Simulation summary

Within GGA-PBEsol, La2O2Se (lanthanum oxyselenide) (space group P-3m1, no. 164) (+1% (10-10) biaxial strain) is found to have a static dielectric constant ε_0 of 16.8. Se2S (space group C2) (-3% biaxial strain in the (001) plane) was studied in PBE+D3(BJ) (remark: doubtful), where its static dielectric constant ε_0 equals 19.8. ordered Sc0.5In0.5N (space group R-3m, no. 166) was studied in GGA-PBE, where its static dielectric constant ε_0 equals 49.5. Within PBE+D3(BJ)-ATM, SnZrO3 (space group R3m, no. 160) (+1% (0001) biaxial strain) is found to have a static dielectric constant ε_0 of 27.3. Cd2GeSiO6 (space group R3, no. 146) (uniaxial strain ε = +1.6% along [0001]) was studied in r²SCAN, where its static dielectric constant ε_0 equals 12.6. When MgSiN2 (Pna21) is measured, the static permittivity is 9.5 (powder). MgSiN2 (magnesium silicon nitride) (space group P3m1, no. 156) was studied in GGA-PBE, where its static dielectric constant ε_0 equals 9.7. Experimentally, unstrained LaCl3 (hexagonal, P63/m) has a static permittivity of 9.66 (single crystal, along c, 293 K, IR reststrahlen reflection fit). Within GGA-PBEsol, hexagonal lanthanum(III) chloride ((0001) in-plane biaxial strain of -2.4%, no out-of-plane cell relaxation) is found to have a static dielectric constant ε_0 of 8.7. Measurements on unstrained TiO2 (anatase, I41/amd) find a static permittivity of 31. Within GGA-PBE, anatase titania (space group I4_1/amd, no. 141) (uniaxial strain ε = -2.25% along [001]) (remark: doubtful) is found to have a static dielectric constant ε_0 of 67.5. Within GGA-PBE, YGaN2 (space group P3m1, no. 156) (remark: doubtful) is found to have a static dielectric constant ε_0 of 15.1. Within GGA-PBEsol, HfSnO4 (space group Cmmm, no. 65) (at 2.5 GPa) is found to have a static dielectric constant ε_0 of 16.6. orthorhombic lithium magnesium nitride (-4.5% (100) biaxial strain) was studied in GGA-PBEsol, where its static dielectric constant ε_0 equals 10.8. AlBN2 (space group P3m1, no. 156) was studied in GGA-PBE, where its static dielectric constant ε_0 equals 10.7. Within GGA-PBEsol, ordered In0.5Al0.5N (space group P3m1, no. 156) (-1% (11-20) biaxial strain) (remark: doubtful) is found to have a static dielectric constant ε_0 of 10.7. Within GGA-PBE, ordered Ge0.5Si0.5O2 (space group Cmmm, no. 65) (-0.5% (100) biaxial strain) is found to have a static dielectric constant ε_0 of 13.0. Within GGA-PBEsol, cubic cesium silver antimony chloride ([110], [001] shear strain component = +3.6%) is found to have a static dielectric constant ε_0 of 12.9. Within r²SCAN, CdZn7S8 (space group P3m1) (+1.8% shear strain between [0001] and [1-100]) is found to have a static dielectric constant ε_0 of 8.7.